{"compound": "Cr3Rh7", "space_group": "C2/m", "system": "with the lattice vectors of Cr3Pt7", "method": "PBEsol", "magnetization M [μ_B/atom]": 0.47}
{"compound": "PdO2F2", "space_group": "P-1", "method": "r2SCAN+D3(BJ)", "volume [Å3/atom]": 12.4}
{"compound": "Ti2TaMoC3", "space_group": "P-1", "system": "-0.5% biaxial strain parallel to (010)", "method": "r2SCAN", "density of states within about 0.4 eV of the Fermi energy [states/eV per atom]": 0.414, "strain-induced change in total energy [meV per atom]": 0.810, "mean in-plane normal stress in the tension-positive convention [GPa]": -2.277}
{"compound": "Mg3Y2LuN3O3", "space_group": "C2/m", "method": "HSE06", "calculated min. direct gap [eV]": 2.159, "directional harmonic mean hole mass ⟨1/mh*⟩⁻¹ [mₑ]": 0.351}
{"compound": "Gd2NBi", "space_group": "P4/nmm", "method": "SevenNet-l3i5 (machine-learned potential)", "elastic stiffness coefficient c11 [GPa]": 73.88, "elastic stiffness coefficient c12 [GPa]": 119.3, "elastic stiffness coefficient c13 [GPa]": 34.34, "elastic stiffness coefficient c33 [GPa]": 126.1, "elastic stiffness coefficient c44 [GPa]": 12.58}
{"compound": "Ni3Au2AgIn2", "space_group": "Amm2", "method": "PET-OMat-S (machine-learned potential)", "G_VRH [GPa]": 34.95, "Young's modulus (Voigt–Reuss–Hill average) [GPa]": 96.08, "ν_VRH": 0.374, "polycrystalline longitudinal elastic wave velocity vl [km s⁻¹]": 3.849, "vt (polycrystal) [km s⁻¹]": 1.725, "θD^el [K]": 229.7}
{"compound": "Mn8Ge", "space_group": "I4/mmm", "system": "+1.6% biaxial strain parallel to (001)", "method": "HSE06", "density of states within about 0.2 eV of the Fermi energy [states/eV per atom]": 0.547, "strain-induced change in total energy [meV per atom]": 5.605, "mean in-plane normal stress in the tension-positive convention [GPa]": 4.695}
{"compound": "YFe2Ge2", "space_group": "I4/mmm", "method": "r2SCAN", "remark": "doubtful: it relaxed to a cell whose proportions differ from the given one's by over 8%", "magnetization M [μ_B/atom]": 1.06}
{"compound": "KNbO3", "space_group": "P4mm", "method": "LDA", "remark": "doubtful", "directional harmonic mean hole mass ⟨1/mh*⟩⁻¹ [mₑ]": 1.380}
{"compound": "TiCoPtAl", "space_group": "F-43m", "system": "+1.2% [001] uniaxial strain", "method": "PBEsol", "calculated energy band gap [eV]": 0.00}
{"compound": "CsKMg2BiSb", "space_group": "Aem2", "method": "M05-2X", "calculated min. direct gap [eV]": 3.034}
{"compound": "cubic perovskite CaCrO3", "method": "optB88-vdW", "remark": "not the ground state", "density of states within about 0.2 eV of the Fermi energy [states/eV per atom]": 0.780, "spin polarisation in the vicinity of the Fermi level [%]": 85.87, "maximum local spin moment [Bohr magnetons]": 1.763, "experiment": "CaCrO3 (perovskite, Pnma): ordered moment = 1.2 μB (for Cr, quoted experimental value)"}